Relaxed structures from a DFT study of Se on Te's site in Bi2Te3 (R-3m)

They can include metastable forms and reference structures, such as a clean host or a free molecule. Learned potentials proposed many of the starting structures, and made any amorphous part.

A periodic cell (Bi20SeTe29), relaxed in r2SCAN+rVV10:
50
Lattice="-10.9873 3.8061 0 -2.1975 6.3435 -10.4599 -2.1975 -8.8809 -10.4599" pbc="T T T"
Bi -13.248 0.016 -18.931
Bi -8.809 -0.016 -18.878
Te -11.075 -1.28 -17.181
Te -6.615 -1.319 -17.155
Te -13.226 2.489 -17.139
Te -8.814 2.483 -17.121
Te -4.378 -2.481 -14.271
Te -10.966 1.321 -14.267
Te -6.576 1.304 -14.268
Te -13.166 -2.499 -14.249
Te -8.827 -2.523 -14.208
Te -13.167 5.184 -14.222
Bi -11.041 -3.819 -12.456
Bi -6.591 -3.789 -12.519
Bi -13.185 0.03 -12.527
Bi -8.792 0.014 -12.513
Bi -4.393 0.023 -12.518
Bi -10.983 3.834 -12.521
Bi -6.582 3.816 -12.531
Bi -13.179 7.678 -12.465
Se -13.18 -5.065 -10.465
Te -8.791 -5.065 -10.46
Te -4.396 -5.07 -10.463
Te -10.991 -1.261 -10.462
Te -6.596 -1.272 -10.464
Te -2.198 -1.27 -10.466
Te -8.785 2.542 -10.467
Te -4.389 2.533 -10.475
Te -10.987 6.341 -10.468
Te -6.593 6.335 -10.464
Bi -2.209 -6.424 -8.481
Bi -4.353 5.088 -8.471
Bi -8.796 -2.554 -8.399
Bi -4.396 -2.57 -8.404
Bi -10.992 1.245 -8.41
Bi -6.592 1.248 -8.414
Bi -2.198 1.244 -8.394
Bi -8.795 5.06 -8.418
Te -2.212 -3.919 -6.71
Te -4.415 -0.052 -6.659
Te -8.804 -0.031 -6.662
Te -11.007 3.751 -6.659
Te -6.558 3.794 -6.727
Te -2.218 3.767 -6.681
Te -6.568 -1.218 -3.808
Te -2.16 -1.219 -3.796
Te -8.765 2.588 -3.777
Te -4.309 2.551 -3.753
Bi -6.578 1.282 -2.059
Bi -2.137 1.255 -2

A periodic cell (Bi20SeTe29, charge +2), relaxed in r2SCAN+rVV10:
50
Lattice="-10.9873 3.8061 0 -2.1975 6.3435 -10.4599 -2.1975 -8.8809 -10.4599" pbc="T T T"
Bi -8.822 0.054 -18.879
Bi -13.206 -0.051 -18.846
Te -6.674 -1.289 -17.134
Te -11.076 -1.249 -17.147
Te -13.233 2.481 -17.113
Te -13.096 4.854 -14.415
Te -4.454 -2.502 -14.287
Te -13.246 -2.392 -14.329
Te -10.924 1.288 -14.278
Te -8.929 -2.492 -14.237
Te -6.572 1.329 -14.206
Te -8.665 5.094 -14.227
Bi -11.172 -3.893 -12.613
Bi -4.392 -0.043 -12.551
Bi -12.875 7.159 -12.559
Bi -6.733 -3.711 -12.54
Bi -8.819 -0.015 -12.479
Bi -13.174 0.094 -12.537
Bi -10.901 3.731 -12.547
Bi -6.553 3.79 -12.343
Te -8.887 -5.063 -10.502
Te -11.051 -1.307 -10.479
Te -4.434 -4.907 -10.414
Te -6.581 -1.26 -10.423
Te -13.142 2.542 -10.449
Te -8.748 2.502 -10.413
Te -4.322 2.479 -10.43
Te -10.876 6.296 -10.419
Te -6.591 6.417 -10.446
Bi -4.402 5.052 -8.481
Bi -8.813 -2.564 -8.42
Bi -10.97 1.212 -8.424
Bi -6.535 1.2 -8.407
Bi -2.131 1.236 -8.37
Bi -8.732 5.032 -8.392
Bi -2.231 -6.273 -8.274
Bi -4.402 -2.435 -8.329
Te -8.77 -0.064 -6.671
Te -10.938 3.722 -6.653
Te -6.523 3.815 -6.731
Te -2.245 3.768 -6.656
Te -6.624 -3.801 -6.649
Te -2.207 -3.819 -6.581
Te -4.319 -0.012 -6.562
Te -8.74 2.478 -3.872
Te -4.498 2.732 -3.877
Te -1.815 -1.04 -3.155
Bi -6.557 1.289 -2.07
Bi -2.355 1.804 -2.005
Se -0.496 -0.315 -0.941

A periodic cell (Bi20SeTe29, charge -2), relaxed in r2SCAN+rVV10:
50
Lattice="-10.9873 3.8061 0 -2.1975 6.3435 -10.4599 -2.1975 -8.8809 -10.4599" pbc="T T T"
Bi -8.805 -0.031 -18.86
Bi -13.339 0.128 -18.875
Te -11.011 -1.309 -17.163
Te -6.595 -1.345 -17.154
Te -8.8 2.481 -17.112
Te -13.188 2.513 -17.017
Te -4.392 -2.562 -14.271
Te -13.174 -2.505 -14.297
Te -10.972 1.308 -14.263
Te -6.577 1.323 -14.298
Te -13.188 5.092 -14.298
Te -8.765 -2.541 -14.168
Bi -4.374 0.009 -12.574
Bi -11.068 -3.82 -12.474
Bi -6.587 -3.845 -12.468
Bi -13.198 -0.005 -12.519
Bi -8.784 -0.007 -12.516
Bi -11.035 3.841 -12.545
Bi -6.612 3.814 -12.53
Bi -13.251 7.787 -12.501
Te -2.204 -1.275 -10.466
Te -8.796 2.544 -10.488
Te -4.412 2.525 -10.505
Te -11.059 6.397 -10.485
Te -6.576 6.354 -10.503
Te -8.834 -5.098 -10.438
Te -4.34 -5.132 -10.45
Te -10.988 -1.267 -10.433
Te -6.603 -1.289 -10.444
Bi -2.142 -6.564 -8.454
Bi -8.832 5.109 -8.472
Bi -4.358 5.072 -8.45
Bi -8.784 -2.557 -8.405
Bi -4.358 -2.587 -8.383
Bi -11.029 1.234 -8.366
Bi -6.615 1.259 -8.429
Bi -2.205 1.262 -8.419
Te -6.642 3.803 -6.777
Te -4.428 -0.043 -6.674
Te -11.017 3.818 -6.668
Te -2.21 -3.856 -6.648
Te -8.818 -0.067 -6.64
Te -2.234 3.768 -6.644
Te -2.206 -1.248 -3.905
Te -6.598 -1.228 -3.827
Te -8.813 2.61 -3.788
Te -4.399 2.573 -3.78
Bi -2.09 1.158 -2.063
Bi -6.607 1.285 -2.085
Se -0.022 -0.004 -0.051

A periodic cell (Bi20SeTe29), relaxed in r2SCAN+rVV10:
50
Lattice="-10.9873 3.8061 0 -2.1975 6.3435 -10.4599 -2.1975 -8.8809 -10.4599" pbc="T T T"
Bi -13.188 -0.025 -18.872
Bi -8.795 -0.034 -18.863
Te -11.009 -1.321 -17.118
Te -6.602 -1.336 -17.135
Te -13.21 2.485 -17.137
Te -8.823 2.486 -17.113
Te -13.169 -2.472 -14.271
Te -8.746 -2.482 -14.269
Te -10.987 1.324 -14.264
Te -6.566 1.295 -14.266
Te -13.172 5.102 -14.269
Se -4.374 -2.491 -13.991
Bi -10.978 -3.774 -12.53
Bi -6.538 -3.76 -12.519
Bi -8.798 0.015 -12.527
Bi -4.39 -0.029 -12.506
Bi -13.228 0.052 -12.518
Bi -10.982 3.828 -12.522
Bi -6.584 3.808 -12.531
Bi -13.179 7.622 -12.537
Te -8.77 -5.072 -10.484
Te -4.399 -5.083 -10.455
Te -11.005 -1.254 -10.477
Te -6.606 -1.256 -10.454
Te -8.789 2.536 -10.462
Te -4.383 2.512 -10.482
Te -6.591 6.34 -10.469
Te -10.979 6.351 -10.472
Te -2.194 -1.263 -10.447
Bi -2.2 -6.374 -8.416
Bi -8.8 -2.564 -8.395
Bi -4.403 -2.563 -8.394
Bi -10.992 1.242 -8.397
Bi -6.599 1.249 -8.401
Bi -2.202 1.254 -8.396
Bi -4.399 5.048 -8.416
Bi -8.794 5.05 -8.409
Te -2.223 -3.867 -6.657
Te -8.813 -0.055 -6.652
Te -4.417 -0.051 -6.653
Te -11.011 3.755 -6.656
Te -6.61 3.76 -6.662
Te -2.216 3.771 -6.661
Te -6.567 -1.222 -3.809
Te -2.173 -1.222 -3.814
Te -8.762 2.593 -3.812
Te -4.349 2.606 -3.819
Bi -6.576 1.299 -2.074
Bi -2.19 1.288 -2.073
Te -10.977 3.801 -0.016

A periodic cell (Bi20SeTe29, charge +2), relaxed in r2SCAN+rVV10 with forces of up to 0.11 eV/Å left:
50
Lattice="-10.9873 3.8061 0 -2.1975 6.3435 -10.4599 -2.1975 -8.8809 -10.4599" pbc="T T T"
Te -4.391 -2.545 -20.9
Bi -8.79 -0.003 -18.883
Bi -13.139 0.081 -18.755
Te -10.96 -1.305 -17.1
Te -6.62 -1.224 -17.071
Te -8.845 2.486 -17.125
Te -13.166 2.582 -17.146
Te -4.393 -4.725 -16.609
Se -4.396 -3.028 -14.643
Te -13.128 -2.601 -14.31
Te -8.795 -2.498 -14.278
Te -10.984 1.317 -14.284
Te -6.558 1.35 -14.261
Te -13.169 5.156 -14.269
Bi -13.206 -0.135 -12.718
Bi -6.608 -3.896 -12.638
Bi -6.626 3.862 -12.553
Bi -10.96 -3.813 -12.484
Bi -8.788 0.026 -12.536
Bi -10.983 3.858 -12.518
Bi -13.145 7.67 -12.549
Bi -4.413 0.279 -12.391
Te -8.763 -5.07 -10.478
Te -4.389 -5.055 -10.482
Te -11.061 -1.184 -10.528
Te -6.574 -1.237 -10.479
Te -8.791 2.544 -10.466
Te -4.405 2.547 -10.528
Te -2.191 -1.262 -10.397
Te -11.013 6.331 -10.447
Te -6.541 6.294 -10.41
Bi -2.192 -6.312 -8.457
Bi -2.185 1.01 -8.515
Bi -4.435 -2.59 -8.381
Bi -8.75 -2.496 -8.388
Bi -10.96 1.221 -8.377
Bi -6.606 1.221 -8.415
Bi -8.795 5.052 -8.395
Bi -4.401 5.204 -8.221
Te -4.418 -0.064 -6.659
Te -11.026 3.744 -6.663
Te -2.226 -3.863 -6.646
Te -8.791 -0.04 -6.612
Te -6.61 3.765 -6.644
Te -6.598 -1.223 -3.852
Te -2.17 -1.205 -3.825
Te -4.423 2.49 -3.779
Te -8.73 2.6 -3.788
Bi -6.636 1.223 -2.048
Bi -2.194 1.232 -2.016

A periodic cell (Bi38SeTe56), relaxed in r2SCAN+rVV10:
95
Lattice="-4.3949 10.1496 -10.4599 -15.3822 3.8061 0 -4.3949 12.687 10.4599" pbc="T T T"
Bi -17.64 12.715 -8.493
Bi -13.201 12.686 -8.418
Bi -8.803 12.689 -8.41
Te -4.399 7.626 -6.722
Te -11.002 11.421 -6.694
Te -6.588 11.413 -6.721
Te -15.455 11.457 -6.746
Te -17.597 15.217 -6.725
Te -13.193 15.225 -6.698
Te -8.796 15.234 -6.692
Te -6.591 6.337 -3.768
Te -8.788 10.144 -3.768
Te -4.394 10.15 -3.764
Te -17.582 10.153 -3.766
Te -13.193 10.156 -3.771
Te -15.384 13.96 -3.762
Te -10.978 13.965 -3.765
Te -6.594 13.959 -3.765
Te -17.576 17.761 -3.763
Te -13.181 17.763 -3.762
Te -11.043 6.31 -3.725
Te -8.787 17.836 -3.716
Bi -10.991 8.881 -2.054
Bi -13.229 5.049 -1.979
Bi -8.791 5.076 -2.048
Bi -4.39 5.073 -2.044
Bi -15.382 8.888 -2.049
Bi -6.589 8.879 -2.045
Bi -17.578 12.692 -2.044
Bi -13.179 12.696 -2.046
Bi -8.787 12.687 -2.045
Bi -19.775 16.498 -2.045
Bi -15.379 16.498 -2.042
Bi -10.98 16.504 -2.04
Bi -6.59 16.502 -2.046
Bi -17.573 20.301 -2.045
Bi -13.18 20.301 -2.044
Bi -8.784 20.363 -1.972
Se -15.382 3.81 -0.001
Te -10.979 3.803 -0.005
Te -6.598 3.809 0.001
Te -2.207 3.815 0.003
Te -13.184 7.619 -0.005
Te -8.794 7.612 -0.007
Te -4.395 7.61 -0.001
Te -15.381 11.424 -0.002
Te -10.989 11.416 -0.003
Te -6.594 11.416 -0.002
Te -17.58 15.228 0.001
Te -13.184 15.227 0.001
Te -8.792 15.219 0
Te -19.778 19.034 -0.001
Te -15.379 19.032 0.005
Te -10.989 19.025 0.003
Te -21.967 22.829 -0.005
Te -17.576 22.835 -0.002
Te -13.194 22.84 0.004
Bi -15.39 6.278 1.965
Bi -10.993 6.342 2.042
Bi -6.6 6.343 2.043
Bi -17.582 10.141 2.045
Bi -13.194 10.139 2.039
Bi -8.796 10.146 2.041
Bi -4.399 10.145 2.044
Bi -10.994 13.947 2.043
Bi -15.387 13.956 2.044
Bi -6.596 13.952 2.042
Bi -17.585 17.765 2.044
Bi -8.793 17.755 2.046
Bi -19.784 21.571 2.042
Bi -15.384 21.568 2.046
Bi -10.949 21.593 1.98
Bi -13.182 17.762 2.051
Te -15.386 8.806 3.713
Te -13.132 20.333 3.725
Te -10.992 8.88 3.761
Te -6.599 8.882 3.761
Te -17.579 12.684 3.763
Te -13.194 12.679 3.763
Te -8.79 12.684 3.761
Te -19.779 16.494 3.762
Te -15.385 16.5 3.766
Te -10.98 16.486 3.769
Te -6.593 16.491 3.764
Te -17.583 20.307 3.768
Te -15.377 11.41 6.69
Te -10.98 11.419 6.697
Te -6.577 11.427 6.723
Te -17.585 15.23 6.719
Te -13.171 15.223 6.693
Te -8.719 15.188 6.745
Te -19.775 19.018 6.72
Bi -15.371 13.954 8.408
Bi -10.973 13.959 8.417
Bi -6.534 13.929 8.491

A periodic cell (Bi20SeTe29), relaxed in HSE06:
50
Lattice="-10.9873 3.8061 0 -2.1975 6.3435 -10.4599 -2.1975 -8.8809 -10.4599" pbc="T T T"
Bi -13.247 0.014 -18.94
Bi -8.807 -0.018 -18.888
Te -11.072 -1.273 -17.21
Te -6.611 -1.312 -17.183
Te -13.221 2.496 -17.169
Te -13.168 -2.508 -14.22
Te -8.829 -2.529 -14.179
Te -4.383 -2.489 -14.24
Te -10.97 1.314 -14.239
Te -6.58 1.297 -14.239
Te -8.768 5.121 -14.24
Te -13.169 5.176 -14.194
Bi -6.594 -3.789 -12.509
Bi -13.186 0.029 -12.518
Bi -8.794 0.015 -12.503
Bi -4.394 0.025 -12.508
Bi -10.984 3.833 -12.514
Bi -6.585 3.817 -12.522
Bi -13.18 7.678 -12.457
Bi -11.042 -3.819 -12.448
Se -13.18 -5.065 -10.465
Te -8.792 -5.066 -10.459
Te -4.397 -5.068 -10.463
Te -10.99 -1.263 -10.463
Te -6.594 -1.272 -10.465
Te -2.198 -1.27 -10.466
Te -8.786 2.541 -10.466
Te -4.39 2.535 -10.475
Te -10.986 6.339 -10.468
Te -6.592 6.335 -10.465
Bi -2.208 -6.423 -8.489
Bi -4.353 5.088 -8.479
Bi -8.793 -2.554 -8.409
Bi -4.395 -2.569 -8.412
Bi -10.991 1.244 -8.42
Bi -6.589 1.247 -8.424
Bi -2.197 1.245 -8.402
Bi -8.793 5.06 -8.427
Te -6.556 3.799 -6.755
Te -6.614 -3.855 -6.69
Te -2.21 -3.91 -6.738
Te -8.8 -0.025 -6.69
Te -4.411 -0.045 -6.686
Te -11.002 3.759 -6.689
Te -2.216 3.775 -6.709
Te -2.165 -1.226 -3.766
Te -4.312 2.544 -3.724
Te -8.769 2.581 -3.749
Bi -6.58 1.284 -2.05
Bi -2.138 1.256 -1.991

A periodic cell (Bi20SeTe29, charge +2), relaxed in HSE06:
50
Lattice="-10.9873 3.8061 0 -2.1975 6.3435 -10.4599 -2.1975 -8.8809 -10.4599" pbc="T T T"
Bi -8.823 0.048 -18.882
Bi -13.189 -0.055 -18.837
Te -11.082 -1.255 -17.179
Te -6.663 -1.288 -17.175
Te -13.243 2.488 -17.14
Te -13.085 4.836 -14.386
Te -4.447 -2.494 -14.266
Te -13.254 -2.379 -14.296
Te -8.929 -2.487 -14.197
Te -10.92 1.285 -14.249
Te -6.573 1.327 -14.164
Te -8.669 5.088 -14.195
Bi -11.172 -3.885 -12.618
Bi -12.869 7.152 -12.551
Bi -6.727 -3.705 -12.54
Bi -8.822 -0.012 -12.47
Bi -4.389 -0.043 -12.545
Bi -13.175 0.1 -12.528
Bi -10.9 3.725 -12.54
Bi -6.565 3.787 -12.33
Te -8.881 -5.062 -10.504
Te -11.046 -1.301 -10.477
Te -6.593 6.416 -10.452
Te -4.437 -4.908 -10.416
Te -6.575 -1.258 -10.419
Te -13.141 2.542 -10.443
Te -8.747 2.505 -10.411
Te -4.322 2.48 -10.431
Te -10.876 6.289 -10.423
Bi -4.417 5.036 -8.481
Bi -8.813 -2.559 -8.418
Bi -10.965 1.21 -8.427
Bi -6.546 1.204 -8.421
Bi -2.132 1.23 -8.37
Bi -8.717 5.029 -8.401
Bi -2.226 -6.254 -8.267
Bi -4.398 -2.44 -8.33
Te -6.623 -3.804 -6.681
Te -8.767 -0.057 -6.693
Te -10.915 3.726 -6.699
Te -6.516 3.81 -6.749
Te -2.244 3.764 -6.677
Te -2.199 -3.829 -6.624
Te -4.344 -0.008 -6.613
Te -4.506 2.744 -3.855
Te -8.753 2.479 -3.844
Te -1.82 -1.049 -3.121
Bi -6.56 1.29 -2.072
Bi -2.363 1.814 -2.001
Se -0.508 -0.319 -0.951

A periodic cell (Bi20SeTe29, charge -2), relaxed in HSE06:
50
Lattice="-10.9873 3.8061 0 -2.1975 6.3435 -10.4599 -2.1975 -8.8809 -10.4599" pbc="T T T"
Bi -8.8 -0.038 -18.868
Bi -13.342 0.136 -18.882
Te -6.587 -1.354 -17.184
Te -11 -1.309 -17.206
Te -13.176 2.515 -17.047
Te -13.165 -2.513 -14.254
Te -6.579 1.308 -14.255
Te -13.189 5.061 -14.262
Te -4.394 -2.567 -14.227
Te -10.973 1.289 -14.223
Te -8.801 5.118 -14.246
Te -8.775 -2.539 -14.136
Bi -4.372 0.014 -12.56
Bi -11.062 -3.823 -12.464
Bi -6.592 -3.846 -12.457
Bi -13.204 -0.01 -12.504
Bi -8.786 -0.01 -12.497
Bi -11.038 3.838 -12.536
Bi -6.618 3.81 -12.52
Bi -13.261 7.805 -12.499
Te -2.205 -1.275 -10.467
Te -8.797 2.545 -10.491
Te -4.415 2.524 -10.507
Te -11.06 6.395 -10.487
Te -6.581 6.355 -10.507
Te -8.831 -5.095 -10.432
Te -4.339 -5.134 -10.447
Te -10.987 -1.268 -10.431
Te -6.603 -1.289 -10.444
Bi -2.134 -6.582 -8.457
Bi -8.825 5.107 -8.481
Bi -4.358 5.075 -8.467
Bi -8.779 -2.554 -8.413
Bi -4.356 -2.585 -8.395
Bi -11.03 1.234 -8.38
Bi -6.614 1.262 -8.446
Bi -2.199 1.268 -8.432
Te -6.629 3.8 -6.806
Te -6.597 -3.863 -6.691
Te -2.209 -3.825 -6.688
Te -8.817 -0.054 -6.682
Te -4.425 -0.026 -6.714
Te -11.015 3.826 -6.709
Te -2.243 3.779 -6.686
Te -2.222 -1.248 -3.875
Te -8.818 2.612 -3.762
Te -4.415 2.574 -3.739
Bi -2.085 1.149 -2.054
Bi -6.61 1.294 -2.073
Se -0.018 -0.01 -0.055

A periodic cell (Bi20SeTe29), relaxed in DD-RSH-CAM:
50
Lattice="-10.9873 3.8061 0 -2.1975 6.3435 -10.4599 -2.1975 -8.8809 -10.4599" pbc="T T T"
Bi -13.248 0.016 -18.931
Bi -8.809 -0.016 -18.878
Te -11.075 -1.28 -17.181
Te -6.615 -1.319 -17.155
Te -13.226 2.489 -17.139
Te -8.814 2.483 -17.121
Te -4.378 -2.481 -14.271
Te -10.966 1.321 -14.267
Te -6.576 1.304 -14.268
Te -13.166 -2.499 -14.249
Te -8.827 -2.523 -14.208
Te -13.167 5.184 -14.222
Bi -11.041 -3.819 -12.456
Bi -6.591 -3.789 -12.519
Bi -13.185 0.03 -12.527
Bi -8.792 0.014 -12.513
Bi -4.393 0.023 -12.518
Bi -10.983 3.834 -12.521
Bi -6.582 3.816 -12.531
Bi -13.179 7.678 -12.465
Se -13.18 -5.065 -10.465
Te -8.791 -5.065 -10.46
Te -4.396 -5.07 -10.463
Te -10.991 -1.261 -10.462
Te -6.596 -1.272 -10.464
Te -2.198 -1.27 -10.466
Te -8.785 2.542 -10.467
Te -4.389 2.533 -10.475
Te -10.987 6.341 -10.468
Te -6.593 6.335 -10.464
Bi -2.209 -6.424 -8.481
Bi -4.353 5.088 -8.471
Bi -8.796 -2.554 -8.399
Bi -4.396 -2.57 -8.404
Bi -10.992 1.245 -8.41
Bi -6.592 1.248 -8.414
Bi -2.198 1.244 -8.394
Bi -8.795 5.06 -8.418
Te -2.212 -3.919 -6.71
Te -4.415 -0.052 -6.659
Te -8.804 -0.031 -6.662
Te -11.007 3.751 -6.659
Te -6.558 3.794 -6.727
Te -2.218 3.767 -6.681
Te -6.568 -1.218 -3.808
Te -2.16 -1.219 -3.796
Te -8.765 2.588 -3.777
Te -4.309 2.551 -3.753
Bi -6.578 1.282 -2.059
Bi -2.137 1.255 -2

A periodic cell (Bi20SeTe29, charge +2), relaxed in DD-RSH-CAM with forces of up to 0.11 eV/Å left:
50
Lattice="-10.9873 3.8061 0 -2.1975 6.3435 -10.4599 -2.1975 -8.8809 -10.4599" pbc="T T T"
Bi -8.824 0.047 -18.872
Bi -13.201 -0.053 -18.832
Te -11.085 -1.255 -17.154
Te -6.665 -1.292 -17.142
Te -13.243 2.48 -17.112
Te -13.087 4.845 -14.418
Te -4.447 -2.491 -14.296
Te -13.253 -2.382 -14.324
Te -10.918 1.293 -14.274
Te -8.928 -2.483 -14.224
Te -6.571 1.331 -14.194
Te -8.665 5.094 -14.226
Bi -11.173 -3.886 -12.624
Bi -6.725 -3.708 -12.551
Bi -4.387 -0.041 -12.556
Bi -12.874 7.152 -12.561
Bi -8.82 -0.011 -12.48
Bi -13.175 0.098 -12.54
Bi -10.899 3.731 -12.549
Bi -6.559 3.79 -12.346
Te -8.883 -5.063 -10.503
Te -11.048 -1.303 -10.475
Te -6.594 6.416 -10.451
Te -4.436 -4.906 -10.412
Te -6.576 -1.261 -10.42
Te -13.141 2.541 -10.444
Te -8.747 2.504 -10.411
Te -4.322 2.48 -10.43
Te -10.874 6.292 -10.418
Bi -4.409 5.043 -8.475
Bi -8.814 -2.561 -8.408
Bi -10.966 1.209 -8.417
Bi -6.545 1.204 -8.408
Bi -2.132 1.231 -8.358
Bi -8.72 5.032 -8.39
Bi -2.227 -6.262 -8.259
Bi -4.399 -2.44 -8.318
Te -6.626 -3.809 -6.653
Te -8.768 -0.061 -6.664
Te -10.917 3.721 -6.669
Te -6.518 3.809 -6.73
Te -2.202 -3.829 -6.595
Te -4.339 -0.012 -6.578
Te -2.249 3.762 -6.646
Te -8.755 2.484 -3.871
Te -4.5 2.741 -3.881
Te -1.82 -1.045 -3.149
Bi -6.561 1.29 -2.082
Bi -2.362 1.808 -2.009
Se -0.503 -0.319 -0.959

A periodic cell (Bi20SeTe29, charge -2), relaxed in DD-RSH-CAM:
50
Lattice="-10.9873 3.8061 0 -2.1975 6.3435 -10.4599 -2.1975 -8.8809 -10.4599" pbc="T T T"
Bi -8.803 -0.036 -18.856
Bi -13.345 0.137 -18.869
Te -6.593 -1.352 -17.153
Te -11.006 -1.312 -17.167
Te -8.798 2.478 -17.116
Te -13.177 2.516 -17.011
Te -4.393 -2.562 -14.259
Te -13.165 -2.506 -14.289
Te -10.973 1.299 -14.255
Te -6.577 1.313 -14.291
Te -13.186 5.077 -14.294
Te -8.77 -2.54 -14.167
Bi -4.372 0.015 -12.572
Bi -11.064 -3.824 -12.476
Bi -6.59 -3.848 -12.468
Bi -13.201 -0.009 -12.516
Bi -8.785 -0.01 -12.511
Bi -11.035 3.841 -12.547
Bi -6.617 3.811 -12.532
Bi -13.26 7.804 -12.509
Te -2.205 -1.275 -10.467
Te -8.798 2.545 -10.491
Te -4.414 2.527 -10.505
Te -11.061 6.399 -10.488
Te -6.579 6.355 -10.506
Te -8.833 -5.094 -10.433
Te -4.339 -5.138 -10.447
Te -10.988 -1.271 -10.432
Te -6.601 -1.289 -10.443
Bi -8.827 5.109 -8.47
Bi -4.355 5.077 -8.456
Bi -2.135 -6.582 -8.446
Bi -8.781 -2.554 -8.401
Bi -4.359 -2.587 -8.383
Bi -11.03 1.234 -8.367
Bi -6.616 1.262 -8.432
Bi -2.203 1.267 -8.421
Te -6.635 3.801 -6.776
Te -2.211 -3.842 -6.656
Te -4.427 -0.035 -6.682
Te -11.016 3.82 -6.676
Te -2.242 3.771 -6.651
Te -8.819 -0.059 -6.646
Te -2.221 -1.25 -3.91
Te -6.6 -1.223 -3.821
Te -8.813 2.611 -3.792
Te -4.409 2.576 -3.778
Bi -2.083 1.148 -2.068
Bi -6.608 1.292 -2.085
Se -0.018 -0.009 -0.055
